First-principles data

| compound | space group | system | experiment | method | remark | result |
|---|---|---|---|---|---|---|
| Ge2S5Sb2 | P-3m1 | keeping the Ge2Ga2S5 lattice | - | r²SCAN+rVV10 | doubtful | density of states within about 0.2 eV of the Fermi energy 0.040 states/eV per atom |
| Al6Co2Rh | P4/mmm | 4 GPa | - | DFT (PBE) | - | lattice constant a 4.115 Å; unit-cell edge length c 8.064 Å; density 4.654 g/cc; mean NN distance 2.444 Å; mean bond length between the Rh site and its 10 nearest neighbours 2.547 Å |
| GeHfO8SnZr | I-4 | - | - | HSE06@PBE | - | calculated bandgap energy 5.04 eV |
| ordered AlAs0.5Sb0.5 | P3m1 | -3% biaxial strain in (0001), no Poisson relaxation | - | PET-OMat-S (machine-learned potential) | - | strain energy 22.40 meV atom⁻¹; mean in-plane stress σ∥ (positive = tensile) -4.752 GPa |
| Co3Ni | P6_3/mmc | - | - | DFT (PBEsol) | - | net spin moment 1.36 μ_B/atom |
| AlVO4 | P63mc | - | - | DFT (PBEsol) | - | calculated bandgap energy 3.37 eV |
| 2H delafossite copper gallium oxide | - | under biaxial strain of +2% in the (0001) plane | - | PBEsol+D4 | - | min. optical phonon freq. at Γ (imag. as negative) 49.57 1/cm; mean high-frequency relative permittivity 5.965; zero-frequency electronic refractive index (directional average) 2.442 |
| MgO2Sn | P4mm | 4 GPa | - | PBE+D3(BJ) | - | lattice constant a 3.828 Å; unit-cell edge length c 4.107 Å; density 4.830 g/cc; mean NN distance 2.043 Å; smallest first-neighbour distance of oxygen 1.990 Å; maximum first-shell bond length around oxygen 2.201 Å |
| FeMnO8Ti4 | F-43m | +2% biaxial strain in (001), no Poisson relaxation | - | DFT (PBEsol) | - | net spin moment 0.43 μ_B/atom |
| CuO2Zn | P3m1 | - | - | DFT (PBE) | - | atomic volume 12.1 Å³ per atom |
| KTiS2 | R-3m | +3% biaxial strain in the (11-20) plane, other dimensions held | - | DFT (PBE) | - | net spin moment 0.25 μ_B/atom |
| HfNi5 | F-43m | - | a = 6.69 Å (fcc) | DFT (PBE) | - | lattice constant a 6.676 Å; density 10.54 g/cc; mean NN distance 2.485 Å; smallest first-neighbour distance of nickel 2.344 Å; maximum first-shell bond length around nickel 2.891 Å |
| HfO6Si2 | C2 | - | - | r²SCANh | - | calculated Eg (direct) 6.831 eV |
| AlLa2O6Sc | P4/mmm | - | - | DFT (PBE) | doubtful | direction-averaged hole mass mh (harmonic mean) 1.134 mₑ |
| AlBN2 | Pmc2_1 | +3% axial strain in the [100] direction | - | DFT (PBEsol) | - | maximum first-shell bond length around aluminum 1.892 Å; average transverse strain -0.496 % |
| Fe2LiNi3O8 | R3m | - | - | PBE+U | - | calculated Eg sampled on the k-grid (possibly larger than the full-zone gap, set to 0 when less than 0.1 eV) 0.00 eV |
| Pb3Se2Te | C2/m | - | - | DFT (PBE) | - | atomic volume 31.6 Å³ per atom |
| I4SSe | Cmmm | - | - | rev-vdW-DF2 | - | maximum first-shell bond length around iodine 2.818 Å |
| arsenic(III) telluride | - | isolated sheet, uniaxial strain εxx = +1.5%, x ∥ shortest lattice vector | - | PBEsol+D3(BJ) | - | valence band maximum below the vacuum level 4.82 eV |
| Ge4SSeTe2 | Pm | under biaxial strain of -1.6% in the (001) plane | - | r²SCAN+rVV10 | - | atomic volume 24.8 Å³ per atom |
| ZnCd2SnO5 | P3m1 | - | - | DFT-LDA | doubtful: it includes the strain energy of another functional's geometry | E_f -1.40 eV/atom |
| cubic cesium lead tribromide | - | 4.5 GPa | CsPbBr3 (orthorhombic, Pnma) at ambient pressure: density = 4.87 g/cm³ (300 K); CsPbBr3 (perovskite, Pm-3m) at ambient pressure: a = 5.874 Å (high-temperature form) | DFT (PBEsol) | - | lattice constant a 5.581 Å; density 5.537 g/cc; mean NN distance 3.022 Å; smallest first-neighbour distance of lead 2.791 Å; maximum first-shell bond length around lead 2.791 Å; ΔV/V0 -13.72 % |
| Co7Ru | Amm2 | uniaxial [010] strain of +2%, laterally clamped | - | DFT (PBE) | - | mean NN distance 2.484 Å; smallest first-neighbour distance of ruthenium 2.530 Å; maximum first-shell bond length around ruthenium 2.574 Å |
| CGeSiSn | Cm | under biaxial strain of +1.5% in the (100) plane | - | DFT (PBE) | - | atomic volume 19.8 Å³ per atom |
| Bi2FeO6Ru | R3 | under biaxial strain of +2% in the (0001) plane | - | DFT (PBEsol) | - | (0001) out-of-plane strain -3.323 % |
| alpha-quartz SiO2 | P3221 | -3.6% uniaxial strain along [0001] | unstrained SiO2 (P3221): volume = 12.55 Å³/atom (diffraction) | PBE+D3 | - | atomic volume 12.3 Å³ per atom |
| Cu3Ni3Sn2 | Amm2 | under biaxial strain of +3.6% in the (001) plane | - | DFT (PBEsol) | - | lattice constant a 4.399 Å; unit cell dimension b 5.546 Å; unit-cell edge length c 8.882 Å; density 9.260 g/cc; mean NN distance 2.539 Å; smallest first-neighbour distance of copper 2.502 Å |
| GeO6Si2 | C2 | +2.4% axial strain in the [001] direction | - | MACE-MPA-0 (machine-learned potential) | - | strain energy 2.245 meV atom⁻¹; stress along the uniaxial loading direction (positive for tension) 2.198 GPa |
| AgP2SbSe6 | C2 | - | - | r²SCAN+D3(BJ) | - | E_f -0.19 eV/atom |
| tetragonal lanthanum oxychloride | P4/nmm | - | a = 4.119, c = 6.883 Å (PbFCl type), density = 5.41 g/cm³ (PbFCl type, X-ray density from lattice constants, X-ray diffraction) | DFT (PBE) | - | lattice constant a 4.129 Å; unit-cell edge length c 6.985 Å; density 5.307 g/cc; mean NN distance 2.661 Å; smallest first-neighbour distance of oxygen 2.394 Å; maximum first-shell bond length around oxygen 2.394 Å |
| S3SeSnTi | P3m1 | - | - | PBE+D3(BJ) | - | E_f -0.89 eV/atom |
| copper aluminum sulfide | R-3m | - | CuAlS2 (I-42d): volume = 18.38 Å³/atom (diffraction) | DFT (PBEsol) | - | atomic volume 18.2 Å³ per atom |